compound, symmetry, case, functional, remark, result, experiment
infinite-layer CaCuO2, -, "(110) biaxial strain, ε = +1.6%", MS2, -, atomic volume 12.0 Å3/atom, -
LaHfTaO6, P42nm, -, r2SCAN+D3(BJ)-ATM, -, harmonic mean of the directional hole effective masses 4.536 m_0, -
Zr2SSe2Te, P3m1, -, LDA, -, atomic volume 24.5 Å3/atom, -
Pb2BiSbSe5, Cm, -, PET-MAD-S 1.6 (machine-learned potential), -, lowest q = 0 optical phonon frequency ν_opt (minus sign if imaginary) -95.49 1/cm, -
In3AlAsSb3, P3m1, -, r2SCAN+SOC, -, ΔE_f -0.26 eV atom⁻¹, -
Pb3HgS4, P4/mmm, -, PBEsol, -, DOS within ~0.2 eV of E_F 0.098 states/eV per atom; modulus of rigidity (Hill average) 27.52 GPa; Hill Young's modulus E_H 71.69 GPa; elastic constant C11 91.77 GPa; elastic constant C12 55.02 GPa; elastic constant C13 28.45 GPa, -
Mg5SSe4, Immm, at 4 GPa, r2SCAN, -, atomic volume 18.8 Å3/atom, -
SnPb2SiO8, Cmmm, -, HSE06, -, calculated energy gap 1.22 eV, -
BeSe2, Pa-3, -, LDA, doubtful, average high-frequency dielectric constant 13.13; mean long-wavelength refractive index 3.624, -
Heusler MnPd2In, -, "(001) biaxial strain, ε = -1.5%", PBEsol, -, calculated energy gap 0.00 eV, -
Y2Cl3I3, P-6, -, SG4, -, average electron effective mass 0.92 m_0, -
La3AlS6, P3m1, -, r2SCAN, -, ΔE_f -1.94 eV atom⁻¹, -
RbIF6, R-3, fixed CsIF6 cell, PBEsol, -, lowest q = 0 optical phonon frequency ν_opt (minus sign if imaginary) 13.99 1/cm; average high-frequency dielectric constant 2.198; mean long-wavelength refractive index 1.482; birefringence (n_e − n_o) 0.022, -
NbN, Cm, -, HSE06, -, DOS within ~0.2 eV of E_F 0.219 states/eV per atom; mean Fermi velocity ⟨v_F⟩ 3.337 10⁵ m/s, -
BeCu2BrCl3, Cm, -, PBEsol, -, polycrystalline longitudinal sound velocity 3.671 km/s; transverse wave speed c_T in a polycrystalline solid 1.903 km/s; elastic-constant Debye temperature T_D 232.6 K, -
α-SnS, -, "(100) biaxial strain, ε = +2%", PET-OMat-S (machine-learned potential), -, atomic volume 26.3 Å3/atom, unstrained SnS (Pnma): volume = 24.31 Å³/atom (diffraction)